Calculated properties

Calculations on bcc Zr with LDA yield a bulk modulus B of 101 GPa. Experiment gives Zr (P63/mmc) a bulk modulus of 93.1 GPa (298 K, ultrasonic sound velocities).

Calculations on trigonal MgZnAsI [#156] with LDA yield a bulk modulus B of 32 GPa.

With MACE-MPA-0 (machine-learned potential), we obtain for monoclinic HfNbO4 [#7] a bulk modulus B of 200 GPa.

With PET-OMAD-S (machine-learned potential), we obtain for Y2GaSn2As [Amm2] a bulk modulus B of 69 GPa.

Calculations on orthorhombic ordered In0.2Ga0.6Al0.2P [#44] with SevenNet-0 (machine-learned potential) yield a bulk modulus B of 72 GPa.

With r2SCAN+D3(BJ), we obtain for β-PbO2 a bulk modulus B of 145 GPa. Experimentally, PbO2 (P42/mnm) has a bulk modulus of 175 GPa (rutile type).

Calculations on hexagonal CdTe with PBEsol yield a bulk modulus B of 42 GPa. In the lab, CdTe (4-coordinated) shows a bulk modulus of 42 GPa.

Calculations on tetragonal ordered Ta0.5Nb0.5O2 [#113] with PET-OMat-S (machine-learned potential) yield a bulk modulus B of 228 GPa.